DFT results

r2SCAN+rVV10 gives Ga2MgSe2S2 (No. 166) a distance to the next valence band of 0.00 eV.
DFT-r2SCAN predicts that IrNi4Fe3 (No. 12) has a shear modulus of 92.4 GPa, a Young's modulus of 242 GPa, a Poisson ratio of 0.31, a density of 10.6 g/cm³, a hydrostatic bulk modulus of 215 GPa and a universal anisotropy index of 1.3.
DFT-r2SCAN predicts that Zn2CuPd (No. 123) has a nearest neighbours (Cu–Zn) of 2.54 Å and a nearest neighbours (Pd–Zn) of 2.62 Å.
DFT-r2SCAN gives WTiCaO6 (No. 163) an electron density of states mass of 21 m_e, an effective density of conduction states at 300 K of 2.5e+21 per cm³, a distance to the next conduction band of 0.00 eV, a hole mass of 3.3 m_e, a hole density of states mass of 8.4 m_e and an effective density of valence states at 300 K of 6.1e+20 per cm³.
DFT-r2SCAN gives Ir7Sc4Ge6 (No. 229) a shear modulus of 112 GPa, a Young's modulus of 282 GPa, a Poisson ratio of 0.26, a density of 12 g/cm³, a hydrostatic bulk modulus of 193 GPa and a universal anisotropy index of 0.00.
DFT-r2SCAN gives SnPtLa2 (No. 38) a states at the Fermi level of 0.39 per eV per atom.
DFT-HSE06 predicts that SnCaO3 (No. 14) has a calculated band gap of 4.24 eV. Measurements on SnCaO3 (orthorhombic perovskite, Pnma) find a band gap of 4.4 eV.
DFT-r2SCAN gives Ir3MnZr2 (No. 166) a resistivity times mean free path along worst axis of 18.6 ×10⁻¹⁶ Ω m².
DFT-HSE06 gives NbZnF6 (No. 12) a calculated least direct gap of 2.36 eV.
DFT-r2SCAN gives Hf4InAl (C2/m) an elastic constant (C11) of 189 GPa, an elastic constant (C12) of 62.4 GPa, an elastic constant (C13) of 66.4 GPa, an elastic constant (C22) of 198 GPa, an elastic constant (C23) of 89.2 GPa and an elastic constant (C33) of 190 GPa.
r2SCAN + spin-orbit coupling predicts that AlMnSi (No. 62) has a r2SCAN gap with the coupling of 0.82 eV.
r2SCAN + spin-orbit coupling predicts that WCaBa2O6 (No. 148) has a r2SCAN gap with the coupling of 3.34 eV. Experiment gives WCaBa2O6 (I4/m) a band gap of 3.6 eV (powder, diffuse reflectance).
DFT-HSE06 predicts that IrEu2H6 (No. 225) has a calculated band gap of 0.00 eV.
r2SCAN+U gives FeCaO2Cl (No. 12) an elastic constant (C46) of -6.0 GPa.
DFT-r2SCAN gives ZnCoFeTi (No. 47) a nearest neighbours (Fe–Zn) of 2.53 Å and a nearest neighbours (Ti–Co) of 2.53 Å.
DFT-r2SCAN predicts that CoVTi (No. 63) has a Curie temperature of 438 K, a mean field temperature of 572 K, a Curie Weiss temperature of 572 K and a magnon bandwidth of 568 meV.
DFT-r2SCAN predicts that PdHf4C3 (No. 166) has a wavelength (dip in reflectance) of 390 nm and a reflectance (dip in reflectance) of 36 %.
r2SCAN+U predicts that VMg6CaO8 (No. 123) has a mean Bader basin volume (Ca) of 9.6 Å³, a mean Bader basin volume (Mg) of 4.7 Å³, a mean Bader basin volume (V) of 9.8 Å³ and a mean Bader basin volume (O) of 14.2 Å³.
DFT-r2SCAN gives BiMg5 (No. 155) a width of hyperbolic range of 0.00 eV and a mean interband ε2 from 800 to 2500 nm of 65.
DFT-r2SCAN gives Al3Ag2NiZrSc2 (No. 38) a width of hyperbolic range of 0.00 eV and a mean interband ε2 from 800 to 2500 nm of 33.
r2SCAN+U gives MnRhTeO6 (P-31c) a log moment slope with log volume of 1.01 and a hydrostatic bulk modulus of 107 GPa.
DFT-r2SCAN gives NiCoYGe2 (No. 119) a plasma frequency of 4.96 eV, a rms Fermi velocity of 6.13 ×10⁵ m/s, a resistivity times mean free path of 12.9 ×10⁻¹⁶ Ω m², a lowest plasma frequency of 4.40 eV, a highest plasma frequency of 5.91 eV and a resistivity times mean free path along best axis of 9.25 ×10⁻¹⁶ Ω m².
DFT-r2SCAN predicts that CuZrGeAs (No. 129) has an absorption of a small sphere in water (400 to 700 nm) of 11 μm²/μm³ and an absorption of a small sphere in water (700 to 1350 nm) of 4.8 μm²/μm³.
DFT-r2SCAN gives AlNi5 (No. 189) a resistivity times mean free path along worst axis of 8.82 ×10⁻¹⁶ Ω m² and a spin polarisation of current of 56 %.
DFT-r2SCAN predicts that LiGaW2O8 (P2/c) has an elastic constant (C44) of 82.2 GPa, an elastic constant (C55) of 56.5 GPa, an elastic constant (C66) of 31.1 GPa, an elastic constant (C15) of 9.9 GPa, an elastic constant (C25) of 10.3 GPa and an elastic constant (C35) of 12.1 GPa.
DFT-r2SCAN gives SrPdIn2Si (I4mm) a nearest neighbours (Pd–Si) of 2.38 Å, a nearest neighbours (Pd–In) of 2.74 Å and a nearest neighbours (Sr–Si) of 3.32 Å.
r2SCAN+U gives V2Mn3Co3O16 (No. 1) a mean Bader basin volume (Co) of 7.1 Å³, a mean Bader basin volume (Mn) of 6.7 Å³, a mean Bader basin volume (V) of 6.4 Å³ and a mean Bader basin volume (O) of 11.6 Å³.
DFT-r2SCAN predicts that Zn9Pt2La (No. 141) has a reflectance (450 nm) of 56 %, a reflectance (550 nm) of 64 %, a reflectance (633 nm) of 64 % and a reflectance (650 nm) of 64 %.
DFT-r2SCAN gives GaAg2Mg5 (No. 55) a volume of 19.1 Å³ per atom.
DFT-r2SCAN gives KPb2P5O15 (Pc) a distance to the next valence band of 0.05 eV.
DFT-r2SCAN gives Ti3Pr2O8Cl2 (No. 60) an electrons per atom (filled shells, Cl 3p) of 5.4 and a band centre from the valence band top (filled shells, Cl 3p) of -1.50 eV.
DFT-r2SCAN gives Mg2AcCa (No. 225) a states at the Fermi level per eV per atom of its element (Ca 3d) of 0.55, a states at the Fermi level per eV per atom of its element (Ac 6d) of 1.69 and a states at the Fermi level per eV per atom of its element (Ac 5f) of 0.34.